Computed values

[PBEsol] Ta4AlW5 in P4/mmm, ε_biax = +2.4% in the (100) plane: electronic DOS in a window of about ±0.2 eV centered on the Fermi energy = 0.798 states/eV per atom, strain energy = 20.70 meV atom⁻¹, average in-plane stress (tensile positive) = 8.189 GPa
[AM05] MnB4 in Pnnm, uniaxial [100] strain of +2.25%, laterally clamped: magnetization M = 0.1 μB per atom
[SG4] Zr2WRu3Si3 in Amm2, -1.5% biaxial strain in the (001) plane: volume per atom = 15 Å³/atom
[PET-OMat-S (machine-learned potential)] Nb11V in Cmmm (remark: without LO-TO splitting): highest phonon wavenumber at q = 0 (without LO–TO splitting) = 224 cm^-1
[r²SCAN] In3GaSb4 in R-3m: formation energy per atom = 0.0 eV/atom
[r²SCAN] Cu2MnCl4 in I-4: volume per atom = 22 Å³/atom
[BEEF-vdW] NaIn3As2S2 in P-4m2 (remark: doubtful: the result may have an error that comes from the set-up or the analysis): bulk elastic modulus = 39 GPa
[HSE06+D3(BJ)] FeNiSe in P-3m1 (remark: doubtful: it includes the strain energy of another functional's geometry): formation energy per atom = -0.3 eV/atom
[r²SCAN] In8Al in I4/mmm: volume per atom = 25 Å³/atom
[GFN1-xTB (tight binding)] BN in Fmm2: volume per atom = 9 Å³/atom [experiment: BN (F-43m): volume = 5.91 Å³/atom (diffraction)]
[PBEsol] Sc2MnNi2 in Immm (remark: not the ground state): electronic DOS in a window of about ±0.2 eV centered on the Fermi energy = 1.036 states/eV per atom, spin polarisation in the vicinity of the Fermi level = -10.54 %, largest on-site spin moment = 2.811 μ_B
[r²SCAN] CaPdO3 in P63/mmc: electron effective mass = 0.92 mₑ
[r2SCAN+D3(BJ)] ScSb3S2Se2Te2 in Cm: formation energy per atom = -0.7 eV/atom
[rev-vdW-DF2] VW3Se8 in Pmm2, -1.5% biaxial strain in the (010) plane: volume per atom = 20 Å³/atom
[HSE06+D3(BJ)] C6N6O3 in P21, ε_biax = +1.5% in the (001) plane (remark: doubtful): hole effective mass m_h* harmonically averaged over directions = 5.169 mₑ
[LDA] Y2TiPd6 in P6/mmm (remark: doubtful): electronic DOS in a window of about ±0.2 eV centered on the Fermi energy = 0.904 states/eV per atom, largest on-site spin moment = 0.000 μ_B
[GW (G0W0 from PBE)] S in P3221, at 1.5 GPa: calculated lowest direct bandgap = 3.335 eV
[r²SCAN] TaW5Mo4 in P4/mmm, ε_biax = +3% in the (001) plane: optical reflectance for 589 nm light = 57.55 %, n(589 nm) = 3.810, n(193 nm) = 1.097
[r²SCAN] Ba2Pt2Au2BiAsP2 in P4mm: formation energy per atom = -0.8 eV/atom
[r²SCAN] PbCdSeTe in P3m1: hole effective mass m_h* harmonically averaged over directions = 0.448 mₑ
[PET-OMat-S (machine-learned potential)] Gd2S3-type Y2O3 in Pnma, uniaxial [010] strain of -1%: strain energy = 1.185 meV atom⁻¹, uniaxial normal stress (compression negative) = -2.895 GPa
[MACE-MPA-0 (machine-learned potential)] BaCuAs in I41md: formation energy per atom = -0.7 eV/atom
[PBEsol] BaLaO6I in P312: volume per atom = 18 Å³/atom
[PBEsol] YCo in Cmcm, uniaxial [100] strain of -3%, laterally clamped: electronic DOS in a window of about ±0.2 eV centered on the Fermi energy = 0.854 states/eV per atom, ⟨v_F⟩ = 1.743 10⁵ m/s, strain energy = 5.859 meV atom⁻¹, uniaxial normal stress (compression negative) = -3.257 GPa
[HSE06] GaSc2N3 in Amm2: calculated band-gap energy = 2.2 eV
[LDA] LaCdIn2Al4 in P4/mmm: volume per atom = 22 Å³/atom
[LDA] RhTi4Al5 in P4/mmm: electronic DOS in a window of about ±0.2 eV centered on the Fermi energy = 0.822 states/eV per atom
[r2SCAN+D3(BJ)-ATM] monoclinic Cu2SiS3 in Cc, biaxially strained by +3% in the (001) plane, cell otherwise fixed: electron effective mass = 0.24 mₑ
[PET-OMat-S (machine-learned potential)] Ru7Ag in Fmm2: bulk elastic modulus = 260 GPa
[HSE06] KRb3Li4Te4 in I4mm, ε_biax = -0.5% in the (001) plane: electron effective mass = 0.25 mₑ
[PET-OMat-S (machine-learned potential)] In5NAs4 in I4/mmm: bulk elastic modulus = 55 GPa
[SevenNet-l3i5 (machine-learned potential)] MoCo7 in P-6m2: formation energy per atom = 0.0 eV/atom